DFT results

## chalcopyrite AgGaSe2, (110) facet, t_film = 6.4 Å
HSE06@PBE results
calculated Eg^dir: 2.422 eV
lab value: bulk AgGaSe2 (I-42d): band gap = 1.83 eV

## 4H-SiC (P63mc), (10-10) surface, 10.7 Å film, hydrogen-capped
hybrid DFT (HSE06) results
calculated Eg^dir: 3.604 eV
lab value: bulk SiC (3C, F-43m): smallest direct gap = 5.8 eV (X5v-X1c critical point transition, assigned with band calculation, reflectivity)

## monoclinic Cd3HgS2Se2 (Cm), (010) facet, t_film = 10.8 Å
DFT-PBE results
calculated Eg^dir: 1.163 eV

## orthorhombic Nb2O5 (Pmmn)
HSE06@PBE results
calculated Eg^dir: 4.789 eV
lab value: Nb2O5 (orthorhombic, Pbam): band gap = 3.5 eV

## trigonal ordered GaSe0.5S0.5 (P3m1), two-dimensional (2D) nanosheet, 3L
HSE06@PBE results
calculated Eg^dir: 2.321 eV

## monoclinic ordered W0.5Mo0.5O3 (Pm)
PBE0@PBE results
calculated Eg^dir: 4.654 eV

## gudmundite (FeSbS)
hybrid DFT (HSE06) results
calculated Eg^dir: 1.725 eV

## monoclinic BiSb3S2Te4 (Cm), (010) facet, t_film = 8.3 Å
DFT-PBE results
calculated Eg^dir: 1.276 eV

## wurtzite InN (P6_3mc), (11-20) facet, t_film = 7.0 Å
hybrid DFT (HSE06) results
calculated Eg^dir: 1.425 eV
lab value: bulk InN (P63mc): band gap = 0.7 eV (photoluminescence)

## orthorhombic Ta2O5 (Pmmn)
PBE0@PBE results
calculated Eg^dir: 5.359 eV
lab value: Ta2O5 (Amm2): band gap = 4.0 eV (powder, diffuse reflectance)

## SrCaZn4P4 (C2/m)
DFT-PBEsol results
calculated Eg^dir: 0.954 eV

## ScIn2Cu3O6 (C2/m), (010) surface, 9.8 Å film
PW91 results
calculated Eg^dir: 0.784 eV

## trigonal Sc2GaN3 (P-3m1), (10-10) facet, t_film = 10.9 Å
DFT (LDA) results
calculated Eg^dir: 1.261 eV

## B3N2P (Imm2), (100) surface, 8.3 Å film
rSCAN results
calculated Eg^dir: 2.253 eV

## rhombohedral ordered Mg0.25Cd0.75Te (R3m), (11-20) facet, t_film = 6.9 Å
DFT (LDA) results
calculated Eg^dir: 1.805 eV

## trigonal MoSSe (P-3m1), two-dimensional (2D) nanosheet, 2L
PBE+D3(BJ) results
calculated Eg^dir: 1.071 eV

## trigonal SnSSe (P3m1)
HSE06@PBE results
calculated Eg^dir: 1.561 eV

## hexagonal ordered In0.5Ga0.5Se (P6_3mc), two-dimensional (2D) nanosheet, 3L
HSE06@PBE results
calculated Eg^dir: 1.477 eV

## hexagonal MgCdZnTe3 (P6_3mc), (10-10) facet, t_film = 3.9 Å
revPBE results
calculated Eg^dir: 2.285 eV

## chalcopyrite ZnGeP2 (I-42d)
DFT-PBE results
calculated Eg^dir: 1.374 eV
lab value: smallest direct gap = 2.34 eV (chalcopyrite, 298 K, at Gamma)

## NaLiV2O6 (C2/c), (001) surface, 10.7 Å film
DFT-PBEsol results
calculated Eg^dir: 3.099 eV

## tetragonal SrSnN2 (P4/nmm)
DFT-PBEsol results
calculated Eg^dir: 0.732 eV

## Cd2HgS2Te (P3m1), (11-20) surface, 4.3 Å film
HSE03 results
calculated Eg^dir: 2.483 eV

## antifluorite K2O
r²SCAN+D3(BJ)-ATM results
calculated Eg^dir: 2.860 eV